Simulation summary

| compound | symmetry | system | functional | remark | result | experimental value |
|---|---|---|---|---|---|---|
| manganese sulfide MnS | P4/nmm, tetragonal | under 2 GPa | DFT-PBEsol | - | ρ_calc 4.657 g/cm³; ⟨dNN⟩ 2.216 Å; minimum nearest-neighbour distance for Mn 2.216 Å | MnS (rock salt, Fm-3m) at ambient pressure: density 4.0546 g/cm³ (298 K, X-ray density) |
| indium antimonide InSb | - | - | rSCAN | - | mean atomic volume 35.3 Å³ per atom | volume 33.98 Å³/atom (diffraction) |
| Sn₄Ge₂SeTe₅ | P3m1, trigonal | (0001) plane strained biaxially by +3% | hybrid DFT (HSE06) | - | computed band gap 0.50 eV | - |
| YSc2Al2N5 | R3m | -1% biaxial strain in the (0001) plane | DFT-PBEsol | - | E(ε) − E(0) 3.476 meV per atom; average in-plane normal stress (+ tensile, − compressive) -5.109 GPa | - |
| niobium zirconium titanium silicide NbZrTi₂Si₄ | Pmmm, orthorhombic | ε_[001] = +2.4%, uniaxial | DFT-PBEsol | - | electronic density of states near the Fermi level (within about 0.2 eV) 0.513 states/eV per atom; E(ε) − E(0) 3.724 meV per atom; uniaxial tensile stress (negative in compression) 3.446 GPa | - |
| Ru₂GeSi | P2₁, monoclinic | - | MACE-MPA-0 (machine-learned potential) | - | formation energy -0.47 eV/atom | - |
| ScInN2 | P4/mmm | - | DFT-PBEsol | - | elastic stiffness constant C33 315.4 GPa; elastic stiffness constant C44 130.1 GPa | - |
| CdZnSSe | P3m1 | +1.5% biaxial strain in the (0001) plane, other dimensions held | Stillinger-Weber (force field) | - | E(ε) − E(0) 5.377 meV per atom; average in-plane normal stress (+ tensile, − compressive) 2.382 GPa | - |
| scandium indium nitride Sc₃In₂N₅ | R3̄m, rhombohedral | (0001) plane strained biaxially by -1.6% | CHGNet 0.3.0 (machine-learned potential) | - | E(ε) − E(0) 4.897 meV per atom; average in-plane normal stress (+ tensile, − compressive) -4.149 GPa | - |
| hafnium zirconium selenide HfZr₃Se₈ | I4̄2m, tetragonal | - | HSE06@PBE | - | computed minimum direct band gap 1.508 eV | - |
| InGa5P3As3 | Pm | - | MACE-MPA-0+D3(BJ) (machine-learned potential) | - | frequency of the lowest Γ-point optical mode (negative values denote imaginary frequencies) 52.44 cm^-1 | - |
| gallium phosphide GaP | - | - | GFN1-xTB (tight binding) | - | estimated Vickers hardness (empirical correlation) 5.935 GPa; polycrystalline longitudinal sound velocity 5.714 km/s; isotropic aggregate VS 3.255 km/s; elastic Debye temperature θD 381.3 K | Knoop hardness 945 kgf/mm², or 9.27 GPa (zincblende), longitudinal speed of sound 6.32 km/s (298 K), transverse speed of sound 3.75 km/s, Debye temperature 445 K (cubic, 300 K) |
| manganese nickel chloride MnNiCl₄ | - | two-dimensional (2D) nanosheet, in the CdNiCl₄ lattice | hybrid DFT (HSE06) | - | EA 4.04 eV | - |
| intermetallic SnAl₃ | Cmmm, orthorhombic | - | DFT-PBEsol | without LO-TO splitting | highest-frequency Γ mode without LO–TO splitting 254 cm^-1 | - |
| cubic BaTiO₃ | - | (110) plane strained biaxially by +0.75% | DFT-PBE | - | E(ε) − E(0) 1.555 meV per atom; average in-plane normal stress (+ tensile, − compressive) 2.499 GPa | - |
| cobalt nickel silicide Co₃NiSi₈ | R3̄m, rhombohedral | uniaxial [112̄0] strain of +1%, laterally clamped | DFT-PBE | - | electronic density of states near the Fermi level (within about 0.4 eV) 0.284 states/eV per atom; E(ε) − E(0) 1.082 meV per atom; uniaxial tensile stress (negative in compression) 2.777 GPa | - |